{"compound": "gallium scandium nitride Ga2ScN3", "space_group": "I-4m2, tetragonal", "method": "GGA-PBEsol", "directional harmonic mean hole mass ⟨1/m_h*⟩⁻¹ [m₀]": 0.975, "arithmetic mean of the Voigt and Reuss shear moduli [GPa]": 63.18, "aggregate Young's modulus Y (VRH) [GPa]": 168.6, "C11 [GPa]": 306.4, "C12 [GPa]": 64.13}
{"compound": "ordered RuGe0.25Si0.75", "space_group": "R3, rhombohedral", "method": "HSEsol", "calculated smallest valence-to-conduction band gap at the same k-point [eV]": 0.832}
{"compound": "zinc-blende BP", "system": "-1.5% biaxial strain in the (001) plane", "method": "PBEsol on HSE06 bands + spin-orbit coupling", "directionally averaged electron mobility at 300 K [cm2/V·s]": 1616, "electron mobility μ_n (avg. in strained plane, T = 300 K) [cm2/V·s]": 1289, "out-of-plane electron mobility at 300 K under in-plane strain [cm2/V·s]": 2271, "μ_p at 300 K (isotropic average) [cm2/V·s]": 1863, "average hole mobility in the strained plane at 300 K [cm2/V·s]": 1573, "mobility of holes along the normal to the strained plane at T = 300 K [cm2/V·s]": 2442, "experimental value": "unstrained BP (F-43m): hole mobility 500 cm²/(V s) (300 K, drift mobility, purest material); unstrained BP (zincblende, F-43m): electron mobility 40 cm²/(V s) (300 K, approximate)"}
{"compound": "Ba", "space_group": "Im-3m, cubic", "system": "at 3 GPa", "method": "GGA-PBEsol", "atomic volume [A^3/atom]": 46.0, "experimental value": "Ba (Im-3m) at ambient pressure: volume 63.44 Å³/atom (300 K, diffraction)"}